DFT results

- rocksalt vanadium monocarbide, under biaxial strain of +2% in the (001) plane: r²SCAN electronic DOS in a window of about ±0.2 eV centered on the Fermi energy 0.570 states/eV per atom, mean carrier speed at the Fermi energy 4.695 10⁵ m/s, E_strain 15.34 meV per atom, average in-plane normal stress (+ tensile, − compressive) 13.22 GPa
- Nb4CNS2 [P-3m1], +3.6% shear strain between [1-100] and [0001]: PBE electronic DOS in a window of about ±0.2 eV centered on the Fermi energy 0.552 states/eV per atom, E_strain 5.231 meV per atom, shear stress σ_s 3.311 GPa
- body-centered cubic tungsten: PBEsol+SOC electronic DOS in a window of about ±0.2 eV centered on the Fermi energy 0.436 states/eV per atom, mean carrier speed at the Fermi energy 7.742 10⁵ m/s
- NiAl₂ [Immm, no. 71], +3.6% [010]/[001] shear strain: LAK electronic DOS in a window of about ±0.2 eV centered on the Fermi energy 0.266 states/eV per atom, mean carrier speed at the Fermi energy 7.465 10⁵ m/s
- rutile tantalum dioxide [P4₂/mnm, no. 136]: LDA electronic DOS in a window of about ±0.2 eV centered on the Fermi energy 0.394 states/eV per atom
- Si₂CSn [Pmm2, no. 25], 10 GPa: revTPSS electronic DOS in a window of about ±0.2 eV centered on the Fermi energy 0.228 states/eV per atom, mean carrier speed at the Fermi energy 8.722 10⁵ m/s
- Ag [Fm-3m], at 3 GPa: PBE+D3(BJ) electronic DOS in a window of about ±0.2 eV centered on the Fermi energy 0.259 states/eV per atom, mean carrier speed at the Fermi energy 14.32 10⁵ m/s, direction-averaged Drude plasma frequency 9.306 eV, direction-averaged ρλ 8.256 10⁻¹⁶ Ω m² [experimental value: Ag (Fm-3m) at ambient pressure: plasma energy = 9.12 eV (Drude model)]
- Sb₂TiGaO₆ [I4/m, no. 87], 12 GPa: LDA electronic DOS in a window of about ±0.2 eV centered on the Fermi energy 0.279 states/eV per atom
- LaAu [Cmcm, no. 63]: r²SCAN electronic DOS in a window of about ±0.2 eV centered on the Fermi energy 0.634 states/eV per atom, mean carrier speed at the Fermi energy 4.894 10⁵ m/s
- FeCo₂Sn₃ [Cmmm, no. 65], under uniaxial strain of +0.5% in the [100] direction: PBE electronic DOS in a window of about ±0.2 eV centered on the Fermi energy 0.991 states/eV per atom, electron spin polarization in an energy window around E_F -55.87 %, largest local spin magnetic moment μ_spin 1.480 μB
- Cd₃In [Pm3̄m, no. 221]: PBEsol electronic DOS in a window of about ±0.2 eV centered on the Fermi energy 0.333 states/eV per atom, mean carrier speed at the Fermi energy 14.70 10⁵ m/s
- B2 ScAl [Pm3̄m, no. 221], under biaxial strain of -1.2% in the (001) plane: LDA electronic DOS in a window of about ±0.2 eV centered on the Fermi energy 0.394 states/eV per atom, mean carrier speed at the Fermi energy 4.296 10⁵ m/s, E_strain 1.031 meV per atom, average in-plane normal stress (+ tensile, − compressive) -0.726 GPa
- breithauptite (nickel antimonide): PBE electronic DOS in a window of about ±0.2 eV centered on the Fermi energy 0.511 states/eV per atom, mean carrier speed at the Fermi energy 6.655 10⁵ m/s
- BaPb3 [Pm-3m]: r²SCAN (remark: doubtful) electronic DOS in a window of about ±0.2 eV centered on the Fermi energy 0.363 states/eV per atom, mean carrier speed at the Fermi energy 4.526 10⁵ m/s
- AgCu₂Sn [Fm3̄m, no. 225], under biaxial strain of +1.5% in the (111) plane: PBE electronic DOS in a window of about ±0.2 eV centered on the Fermi energy 0.232 states/eV per atom, mean carrier speed at the Fermi energy 11.40 10⁵ m/s, E_strain 3.699 meV per atom, average in-plane normal stress (+ tensile, − compressive) 2.477 GPa
- titanium(IV) sulfide [P3̄m1, no. 164], under uniaxial strain of -2.4% in the [11̄00] direction: AM05 electronic DOS in a window of about ±0.2 eV centered on the Fermi energy 0.206 states/eV per atom, mean carrier speed at the Fermi energy 3.761 10⁵ m/s
- TiMoN2 [P63/mmc]: PBEsol electronic DOS in a window of about ±0.2 eV centered on the Fermi energy 0.588 states/eV per atom, G_Hill 223.3 GPa, E_Hill 547.4 GPa, C11 570.0 GPa, C12 197.2 GPa, C13 170.4 GPa
- tantalum(IV) sulfide, 2D form: r²SCAN electronic DOS in a window of about ±0.2 eV centered on the Fermi energy 0.528 states/eV per atom
- Zr₂PbO₃ [P6̄m2, no. 187], 9 GPa: r²SCAN electronic DOS in a window of about ±0.2 eV centered on the Fermi energy 0.466 states/eV per atom
- NbSeTe [P6₃mc, no. 186]: PBE+SOC electronic DOS in a window of about ±0.2 eV centered on the Fermi energy 0.992 states/eV per atom
- half-Heusler MgNiBi [F-43m], at 2 GPa: PBE electronic DOS in a window of about ±0.2 eV centered on the Fermi energy 0.486 states/eV per atom, mean carrier speed at the Fermi energy 6.667 10⁵ m/s
- CuSe [P4/nmm], +1.6% biaxial strain in the (001) plane: PBE+D3(BJ) electronic DOS in a window of about ±0.2 eV centered on the Fermi energy 0.710 states/eV per atom, E_strain 2.319 meV per atom, average in-plane normal stress (+ tensile, − compressive) 1.382 GPa
- Cs₂AuScI₆ [P4/mmm, no. 123]: PBE (remark: doubtful: the k-mesh, or the interpolation on it, may be too coarse) electronic DOS in a window of about ±0.2 eV centered on the Fermi energy 0.110 states/eV per atom
- Ti₂Si [R3̄m, no. 166]: rev-vdW-DF2 electronic DOS in a window of about ±0.2 eV centered on the Fermi energy 0.538 states/eV per atom, G_Hill 33.85 GPa, E_Hill 91.54 GPa, C11 117.8 GPa, C12 91.94 GPa, C13 90.01 GPa
- PbSiN₂ [P6̄m2, no. 187]: r2SCAN+rVV10 electronic DOS in a window of about ±0.2 eV centered on the Fermi energy 0.559 states/eV per atom, mean carrier speed at the Fermi energy 4.507 10⁵ m/s
- Ni [Fm-3m]: WC electronic DOS in a window of about ±0.2 eV centered on the Fermi energy 1.698 states/eV per atom, mean carrier speed at the Fermi energy 2.816 10⁵ m/s, electron spin polarization in an energy window around E_F -79.29 %, largest local spin magnetic moment μ_spin 0.687 μB [experimental value: ordered moment = 0.6 μB (for Ni, reduced to saturation at 0 K)]
- molybdenum diphosphide [Cmc2₁, no. 36], +3% [100]/[010] shear strain: rSCAN electronic DOS in a window of about ±0.2 eV centered on the Fermi energy 0.160 states/eV per atom, E_strain 5.265 meV per atom, shear stress σ_s 3.824 GPa
- Hf2TiMoC4 [C2/m], -1.5% uniaxial strain along [010]: WC electronic DOS in a window of about ±0.2 eV centered on the Fermi energy 0.350 states/eV per atom
- MnCo₂ [P3̄m1, no. 164], under uniaxial strain of +2% in the [11̄00] direction: PBE electronic DOS in a window of about ±0.2 eV centered on the Fermi energy 1.596 states/eV per atom, mean carrier speed at the Fermi energy 2.777 10⁵ m/s
- HfMoP₂ [Imm2, no. 44], uniaxial strain ∥ [001]: -2.4%, transverse dimensions constant: PBEsol electronic DOS in a window of about ±0.2 eV centered on the Fermi energy 0.182 states/eV per atom, mean carrier speed at the Fermi energy 3.106 10⁵ m/s, E_strain 7.824 meV per atom, longitudinal stress in uniaxial tension (+) or compression (−) -6.827 GPa
- SrCaAl₄Si₄ [P2/m, no. 10]: PBE (remark: doubtful) electronic DOS in a window of about ±0.2 eV centered on the Fermi energy 0.106 states/eV per atom
- NiCu [Cmmm, no. 65]: PBE (remark: doubtful) electronic DOS in a window of about ±0.2 eV centered on the Fermi energy 0.858 states/eV per atom